When NaCl-type CaSe(001) surface (5.9 Å film) is calculated with PBE, the calculated smallest direct gap is 2.473 eV. Experiment gives bulk CaSe (Fm-3m) a smallest direct gap of 4.9 eV.
We ran LDA on the (100) surface of beta-GaAlO3 in C2/m (17.9 Å film) and found that its calculated smallest direct gap is 3.060 eV. As measured, GaAlO3 (alloy, R-3c) has a band gap of 6.45 eV (film, XPS energy-loss onset).